Calculated properties

| compound | space group | system | theory | remark | result | experiment |
|---|---|---|---|---|---|---|
| CuNiFeGe2 | No. 156 | (10-12) facet | DFT (r2SCAN) | - | surface energy per unit area 1.29 J/m^2 | - |
| W3Ti | No. 225 | - | DFT (r2SCAN) | - | weighted surface energy γ̄ (Wulff shape) 3.176 J/m^2; largest {hkl} Wulff area fraction 58 %; flatness of the Wulff construction 1; elongation ratio of the Wulff shape 1; Wulff shape sphericity Ψ 0.96; formation energy ΔE_f for a 5 nm crystallite 0.345 eV/atom | - |
| Ir3Se8 | No. 148 | - | DFT (r2SCAN) | - | G 63 GPa; Young's modulus (Y) 155 GPa | - |
| Zr2ScSb | No. 82 | - | r2SCAN+rVV10 | - | crystal density 6.28 g/cc; energy relative to competing phases 22 meV/atom; cohesion energy 5.36 eV/atom; DOS(E_F) 0.78 per eV per atom | - |
| monoclinic Gd2SiO5 | - | - | DFT (r2SCAN) | the magnetic order is undecided | largest local moment 6.87 μB; saturation magnetization 0.00 T; energy by which FM order is favored over the best competing order -2 meV per magnetic atom | - |
| ZrHfO4 | No. 14 | - | DFT (r2SCAN) | - | surface oxygen vacancy formation energy 6.18 eV | - |
| Al16Ni7MgO32 | No. 8 | - | r2SCAN+U | - | G 59 GPa; Young's modulus (Y) 160 GPa | - |
| Hf15AgSi16 | Cm | - | DFT (r2SCAN) | - | calculated bandgap 0.00 eV | - |
| In2Ba3O6 | No. 139 | - | hybrid DFT (HSE06) | - | calculated bandgap 2.12 eV | band gap = 2.8 eV (tetragonal, powder) |
| Al2Zr3N | No. 213 | (310) facet | DFT (r2SCAN) | - | surface energy per unit area 1.91 J/m^2 | - |
| CdCu2SiSe4 | No. 31 | O(i) | the study of a defect in HSE06 (with r2SCAN's lattice and size correction) | - | defect acceptor charge transition level (CTL) relative to E_V from the HSE06 hybrid functional 1.24 eV; HSE06-calculated depth ΔE of the deepest defect level from the closer of E_c and E_v 0.37 eV | - |
| GaFe8 | No. 148 | (10-11) facet | DFT (r2SCAN) | - | vacuum work function 4.30 eV | - |
| MgCs2Te2 | No. 72 | - | DFT (r2SCAN) | - | volume 45.6 Å^3/atom | - |
| Sn2CuRh2 | No. 51 | - | r2SCAN+rVV10 | - | average energy of a set of vacancies 1.14 eV | - |
| Be2AsN3 | No. 36 | (021) facet | DFT (r2SCAN) | may be polar | surface energy per unit area 2.18 J/m^2 | - |
| CrNi7O16 | No. 164 | - | r2SCAN+U+rVV10 | - | formation enthalpy -0.80 eV/atom | - |
| Ga9Pd2Lu3 | No. 71 | (100) facet | DFT (r2SCAN) | - | surface energy per unit area 1.14 J/m^2 | - |
| SnCu3 | No. 59 | - | optB88-vdW | - | total magnetic moment per atom 0.00 μ_B/atom | - |
| GaAu11Sr | No. 12 | (110) facet, slab: large | the study of adsorption in BEEF-vdW (on RPBE's structures) | - | BEEF-vdW ensemble standard deviation of the COOH adsorption energy 0.25 eV; BEEF-vdW ensemble standard deviation of the HCOO adsorption energy 0.24 eV; BEEF-vdW ensemble standard deviation of E_ads(COOH) − E_ads(HCOO) 0.17 eV | - |
| TbSnGe | Cmcm | (131) surface | DFT (r2SCAN) | - | vacuum work function 3.97 eV | - |
| Sn2Ti3O10 | No. 35 | - | hybrid DFT (HSE06) | - | calculated direct band gap 3.40 eV | - |
| AuGd3O6 | No. 2 | - | DFT (r2SCAN) | - | formation enthalpy -2.91 eV/atom | - |
| GaCa3N3 | No. 176 | - | hybrid DFT (HSE06) | - | volume 16.0 Å^3/atom | - |
| Co2SrO4 | No. 11 | - | hybrid DFT (HSE06) | - | calculated direct band gap 2.73 eV; calculated E_g (with SOC) 2.74 eV | - |